Simulation summary

With DFT-HSE06, we obtain for NaInGa2S4 [I4/m] a calculated energy gap of 2.03 eV.
Calculations on NaBaSb [P4/nmm] (on the lattice of NaBaAs) with DFT (LDA) (remark: doubtful: the gap is so narrow that the bands may be crossed or inverted) yield a calculated energy gap of 0.02 eV.
Calculations on InAlAsSb [Pmm2] (-3.6% biaxial strain in the (100) plane, other dimensions held) with GLLB-SC yield a calculated energy gap of 1.13 eV.
Calculations on indium (In) [I4/mmm] (+0.8% uniaxial strain along [110]) with HISS yield a calculated energy gap of 0.00 eV. In experiments on unstrained In (I4/mmm), the band gap is 0 eV (a metal, no gap).
Calculations on PtCu2Zn3 [P4/mmm] (on the lattice of PtAu2Zn3) with DFT-HSE06 yield a calculated energy gap of 0.00 eV.
Calculations on Rb2H2S [C2/c] with DFT-HSE06 yield a calculated energy gap of 4.28 eV.
With DFT-HSE06, we obtain for Na2YBiTe4 [P2/m] a calculated energy gap of 1.91 eV.
With M06-SX, we obtain for AlBN2 [R3m] a calculated energy gap of 4.47 eV.
Calculations on Tl3TeCl [C2/m] with DFT-HSE06 yield a calculated energy gap of 0.86 eV.
Calculations on ZnGaNO [Pmc21] with SCAN yield a calculated energy gap of 1.63 eV.
With r2SCAN+D3(BJ), we obtain for KClF6 [R-3] a calculated energy gap of 3.57 eV.
With evGW0@r2SCAN, we obtain for Hf2SnGeO8 [Cmmm] a calculated energy gap of 4.11 eV.